Y$_{4}$Ti$_{3}$O$_{12}$ (R-3, no. 148), lattice fixed to that of La$_{4}$Ti$_{3}$O$_{12}$ by hybrid DFT (HSE06) => calculated bandgap 4.15 eV
SrBa$_{2}$Te$_{3}$ (P-3m1, no. 164), lattice fixed to that of SrPb$_{2}$Te$_{3}$ by DFT (LDA) => harmonic average of the effective mass of holes over crystal directions 0.304 m_0
La$_{3}$Si$_{2}$C$_{2}$ (I4/mmm, no. 139) by DFT (r2SCAN) => frequency of the lowest Γ-point optical mode (negative values denote imaginary frequencies) 23.14 cm-1
MgAgP (P4/nmm) by DFT (PBEsol) => elastic stiffness constant C$_{44}$ 39.05 GPa, ν (Hill average) 0.320, speed of sound (longitudinal, polycrystalline) 5.105 km s⁻¹, polycrystalline transverse sound velocity 2.626 km s⁻¹, θ$_{D}$ from elastic constants 338.6 K
LiO2I (C2/c) by DFT (PBEsol) => volume 13.6 A^3/atom
Y$_{2}$HfTaZn$_{12}$ (P-6m2, no. 187) by WC => calculated bandgap 0.00 eV
barium stannate (R-3, no. 148), pressure: 10 GPa by GW (G₀W₀@r2SCAN) => calculated minimum direct band gap 5.606 eV [experiment: BaSnO3 (cubic perovskite, Pm-3m) at ambient pressure: smallest direct gap = 3.57 eV (single crystal, 300 K, STEM-EELS)]
hexagonal Gd2O3 (P-3m1), +1.8% shear strain between [11-20] and [1-100] by DFT (r2SCAN) => magnetization M 2.80 Bohr magnetons per atom